Computed values

Experiment gives CdS (F-43m) a volume of 24.81 Å³/atom (diffraction). We ran PBE+D3 on zinc-blende cadmium sulfide in F-43m, cubic and found that its cell volume per atom is 25.1 Å³ per atom.

Experiment gives KTaO3 (Pm-3m) a volume of 12.69 Å³/atom (298 K, diffraction). We ran MACE-MPA-0+D3(BJ) (machine-learned potential) on cubic potassium tantalate and found that its cell volume per atom is 12.9 Å³ per atom.